DFT results

- zinc-blende AgI: DFT-r2SCAN (remark: of the electrons alone, at long wavelengths) n 2.15, birefringence 0.000; vs measured: refractive index 2.22 (sphalerite, at 589 nm); AgI (iodyrite, P63mc): size of the birefringence 0.01 (single crystal, at 589 nm)
- CsCl-type TmAu in Pm-3m: r2SCAN+D3 atomic volume 21.4 Å³ per atom; vs measured: volume 21.80 Å³/atom (diffraction)
- LBO (B<sub>3</sub>LiO<sub>5</sub>) in Pna2<sub>1</sub>, No. 33, geometry: r2SCAN: HLE17 computed smallest valence-to-conduction band separation at the same k-point 7.94 eV; vs measured: optical gap 8.0 eV (single crystal, absorption edge at 155 nm)
- nickel boride Ni<sub>2</sub>B in I4/mcm, No. 140: revPBE+D3 atomic volume 8.4 Å³ per atom; vs measured: volume 8.82 Å³/atom (diffraction)
- magnesium iron oxide MgFe<sub>2</sub>O<sub>4</sub> in Imma, No. 74: r2SCAN0 computed smallest valence-to-conduction band separation at the same k-point 4.61 eV
- 1T-S<sub>2</sub>Zr in P-3m1, No. 164: MS2 computed band-gap energy 1.38 eV; vs measured: band gap 1.68 eV (C6, indirect)
- spinel ZnFe2O4 in Fd-3m: DFT-r2SCAN second-order elastic constant C<sub>33</sub> 251 GPa, second-order elastic constant C<sub>44</sub> 91.3 GPa, second-order elastic constant C<sub>66</sub> 91.3 GPa; vs measured: C44 75.9 GPa (single crystal, 0 K, ultrasound velocity)
- strontium tin selenide SrSn<sub>2</sub>Se<sub>4</sub> in Fdd2, No. 43: revPBE+D3 (remark: it relaxed far from the starting structure) formation enthalpy -0.83 eV/atom
- fluorite-type F<sub>2</sub>Sr: RPBE shear modulus of a randomly oriented polycrystal 28.1 GPa, orientation-averaged Young's modulus 72.0 GPa, Poisson's ratio (polycrystalline average) 0.281, second-order elastic constant C<sub>11</sub> 104 GPa, second-order elastic constant C<sub>12</sub> 29.9 GPa, second-order elastic constant C<sub>13</sub> 29.9 GPa; vs measured: shear modulus 34.6 GPa (fluorite, single crystal), Young's modulus 90 GPa, Poisson's ratio 0.287 (300 K, Hill average of single-crystal elastic constants), C11 124 GPa (single crystal), C12 45 GPa (single crystal)
- rock-salt BaSe: r2SCAN0 (remark: of the electrons alone, at long wavelengths) n 2.10, birefringence 0.000; vs measured: refractive index 2.268 (cubic, at 589 nm, 298 K)
- L21 GeRu<sub>2</sub>V: DFT-HSE06 formation enthalpy -0.70 eV/atom
- monoclinic O<sub>2</sub>Zr: revPBE+D3 a-axis lattice constant 5.129 angstrom, lattice constant b 5.249 angstrom, c-axis length 5.290 angstrom, lattice parameter β 99.15 degrees; vs measured: a = 5.148, b = 5.203, c = 5.316 Å (on the paper's own axes)
- kesterite Cu<sub>2</sub>S<sub>4</sub>SnZn: r2SCAN+rVV10 atomic volume 19.6 Å³ per atom; vs measured: volume 20.02 Å³/atom (293 K, diffraction)
- Rb2CO3 in P21/c: r2SCAN+rVV10 formation enthalpy -1.93 eV/atom; vs measured: formation enthalpy -273.22 kcal/mol (298 K)
- zinc-blende MnS: OFR2 (remark: in its own antiferromagnetic order) net magnetic moment μ 0.00 μ_B/atom
- lanthanum nickel boride LaNi<sub>12</sub>B<sub>6</sub> in Cmc2<sub>1</sub>, No. 36: rev-vdW-DF2 spin moment at the Ni site 0.00 μ_B